compound & space group & theory & heat of formation [eV atom⁻¹] & experiment \\
\hline
CoNbGe & #62 & GGA-PBE & -0.47 & - \\
TiLu$_{2}$O$_{5}$ & #62 & r²SCAN & -3.70 & - \\
CN$_{2}$S$_{2}$Cl$_{2}$ & #61 & r2SCAN+D4 & 0.07 & - \\
AgF$_{4}$ & #109 & GGA-PBE & -0.76 & - \\
LaHSe & #194 & GGA-PBE & -1.52 & - \\
Ni$_{8}$HfCeB$_{2}$ & #191 & r²SCAN & -0.45 & - \\
CaSi$_{5}$P$_{5}$F$_{2}$ & #160 & r2SCAN+rVV10 & -1.09 & - \\
SnNi$_{2}$La$_{5}$ & #69 & r²SCAN & -0.36 & - \\
RaBaHf2O6 & Fm-3m & HSE & -3.41 & - \\
Hg$_{2}$SO$_{4}$ (mercurous sulfate) & #13 & GGA-PBE & -0.94 & formation enthalpy -740 kJ/mol (298.15 K, CODATA evaluation of measurements) \\
ordered MnBr$_{0.5}$Cl$_{1.5}$ & #4 & r2SCAN+U & -1.52 & - \\
Na2Al2Sb2O7 & P-3 & r²SCAN & -2.29 & - \\
Cu2ZnTiS4 & P-42m & HSE & -0.93 & - \\
BiLaRa$_{2}$O$_{6}$ & #87 & HSE & -2.33 & - \\
NiAs-type MgTe & P63/mmc & HSE & -0.99 & MgTe (wurtzite (B4), P63mc): formation enthalpy -208 kJ/mol (298 K) \\
Co$_{3}$Mn$_{5}$Si$_{2}$ & #109 & r2SCAN+rVV10 & -0.31 & - \\